Calculated properties

B/F co-substituted rutile TiO2 (1 Ti-site B and 1 O-site F per 8 f.u.), stress-free P1 cell, most stable atomic arrangement found, axes from the ideal rutile unit cell (a ≤ b); DFT (PBEsol) (remark: not checked against measurements); cell length a: 4.581 Å; b lattice parameter: 4.676 Å; unit-cell edge length c: 2.909 Å; V/Z: 31.15 Å3; maximum deviation from 90° of the angles between lattice vectors: 0.5 degrees
chromium-doped zinc blende AlN, 33.3 at.% on the cation sublattice, fully relaxed, single Al32Cr16N48 SQS; DFT-LDA (remark: not checked against measurements; an electronic state is unsure); a-axis lattice parameter: 4.346 Å
cubic rocksalt (B1) Al0.67Sc0.33N with 2.08% indium substitution on the cation sublattice, fully relaxed, single Al31Sc16InN48 SQS; r2SCAN+rVV10 (remark: not checked against measurements); a-axis lattice parameter: 4.228 Å
Heusler MgNi2Sn; RPBE; a-axis length: 6.2429 Å [experiment: a = 6.109 Å (Cu2AlMn type (L21))]
perovskite phase of CaHfO3, (110)-oriented film under -2% biaxial strain, Pnma phase, pseudocubic axes with a ≤ b; r2SCAN+rVV10 (remark: not checked against measurements); cell length a: 3.986 Å; b lattice parameter: 3.986 Å; unit-cell edge length c: 3.897 Å; V/Z: 61.85 Å3; avg. ∠M–X–M (X = anion linking MX₆ octahedra): 145.4 degrees; maximum deviation from 90° of the angles between lattice vectors: 2.5 degrees
Ruddlesden-Popper Ba3Ti2O7, (001) film at -2% biaxial strain, space group I4/mmm, the ideal Ruddlesden-Popper cell's axes a ≤ b; r2SCAN+rVV10 (remark: not checked against measurements); cell length a: 3.930 Å; b lattice parameter: 3.930 Å; unit-cell edge length c: 21.509 Å; V/Z: 166.10 Å3; avg. ∠M–X–M (X = anion linking MX₆ octahedra): 179.5 degrees
anatase polymorph of TiO2, (112)-oriented film under +0.5% biaxial strain, space group C2/c, axes of the ideal anatase cell with a ≤ b; DFT-LDA (remark: not checked against measurements); cell length a: 3.744 Å; b lattice parameter: 3.744 Å; unit-cell edge length c: 9.489 Å; V/Z: 33.26 Å3; maximum deviation from 90° of the angles between lattice vectors: 0.5 degrees
rock salt Al0.83Sc0.17N with Ga on 8.33% of the cation sites, stress-free, one quasi-random Al36Sc8Ga4N48 cell; DFT (PBEsol); a-axis lattice parameter: 4.146 Å
wurtzite AlN with Zn on 8.33% of the cation sites and Ti on 8.33% of the cation sites, (0001) film at 0% biaxial strain, one quasi-random Al40Zn4Ti4N48 cell; DFT-LDA (remark: not checked against measurements); a-axis lattice parameter: 3.119 Å; cell parameter c: 4.951 Å
Zr-doped rocksalt AlN with Zr on 18.8% of cation sites and charge-compensating cation vacancies on 6.25%, fully relaxed, single Al36Zr9N48 SQS; DFT-LDA (remark: not checked against measurements); a-axis lattice parameter: 4.157 Å
rutile-type TiO2, (111) thin film with 25% of the strain needed to lattice-match MoO2, C2/c structure, referred to ideal rutile axes a ≤ b; DFT (PBEsol) (remark: not checked against measurements); cell length a: 4.625 Å; b lattice parameter: 4.625 Å; unit-cell edge length c: 2.932 Å; V/Z: 31.36 Å3; maximum deviation from 90° of the angles between lattice vectors: 0.8 degrees
anatase-phase TiO2 with 1 Ti replaced by P and 1 O replaced by N in a cell of 8 formula units, lowest-energy configuration found, zero stress, space group P1, axes of the ideal anatase cell with a ≤ b; DFT (PBEsol) (remark: not checked against measurements); cell length a: 3.703 Å; b lattice parameter: 3.831 Å; unit-cell edge length c: 9.691 Å; V/Z: 34.37 Å3; maximum deviation from 90° of the angles between lattice vectors: 0.8 degrees
wurtzite GaN with a Sc cation site fraction of 41.7% and every dopant column along c fully occupied, variable-cell relaxation to zero stress, Ga28Sc20N48 supercell; r2SCAN+rVV10; a-axis lattice parameter: 3.336 Å; cell parameter c: 5.164 Å
rutile-phase TiO2 doped substitutionally with 2 Ga in place of Ti and interstitially with 2 H per 8 formula units, stress-free P1 cell, most stable atomic arrangement found, axes from the ideal rutile unit cell (a ≤ b); DFT (PBEsol) (remark: not checked against measurements); cell length a: 4.514 Å; b lattice parameter: 4.730 Å; unit-cell edge length c: 2.945 Å; V/Z: 31.42 Å3; maximum deviation from 90° of the angles between lattice vectors: 1.7 degrees
VRh3 in No. 221; RPBE; a-axis length: 3.825 Å [experiment: a = 3.795 Å (L1_2)]
zinc blende ZnO with uncompensated vacancies on 2.08% of the O sites, variable-cell relaxation to zero stress, Zn48O47 supercell; r2SCAN+rVV10 (remark: not checked against measurements); a-axis lattice parameter: 4.524 Å
wurtzite-structure ZnO with 58.3% of its cation sites occupied by Mg, fully relaxed, single Mg28Zn20O48 SQS; r2SCAN+rVV10 (remark: not checked against measurements); a-axis lattice parameter: 3.252 Å; cell parameter c: 5.118 Å
wurtzite GaN co-doped with Mg (8.33% of cation sites) and Hf (8.33% of cation sites), (0001) film, -2% biaxial strain, one Ga40Mg4Hf4N48 SQS; DFT (PBEsol) (remark: not checked against measurements); a-axis lattice parameter: 3.169 Å; cell parameter c: 5.269 Å
ZrCuSiAs in No. 129; DFT (r2SCAN); a-axis length: 3.650 Å; cell parameter along the c axis: 9.706 Å [experiment: a = 3.674, c = 9.571 Å]
marcasite-type copper diselenide, cell edges c, a, b in order of increasing length; DFT (r2SCAN); a-axis length: 5.027 Å; b-axis lattice constant: 6.190 Å; cell parameter along the c axis: 3.773 Å [experiment: a = 5.103, b = 6.292, c = 3.812 Å (diffraction, on the paper's own axes)]
polar orthorhombic HfO2 (space group Pca2_1) with 6.25% of the cations replaced by Al and 6.25% by V, fully relaxed, single Hf28Al2V2O64 SQS; DFT (PBEsol) (remark: not checked against measurements); a-axis lattice parameter: 5.285 Å; unit-cell parameter b: 4.964 Å; cell parameter c: 5.026 Å
rock salt Al0.83Sc0.17N with Lu on 12.5% of the cation sites, stress-free, one quasi-random Al34Sc8Lu6N48 cell; DFT (r2SCAN) (remark: not checked against measurements); a-axis lattice parameter: 4.243 Å
Al0.67Sc0.33N (wurtzite), Ge content 12.5% of cation sites, compensating cation vacancies 4.17% of cation sites, fully relaxed, single Al24Sc16Ge6N48 SQS; hybrid DFT (HSE06) (remark: not checked against measurements); a-axis lattice parameter: 3.274 Å; cell parameter c: 5.020 Å
Ni5Al3 in Cmmm, with the a axis shorter than b; RPBE; a-axis length: 6.713 Å; b-axis lattice constant: 7.5512 Å; cell parameter along the c axis: 3.7983 Å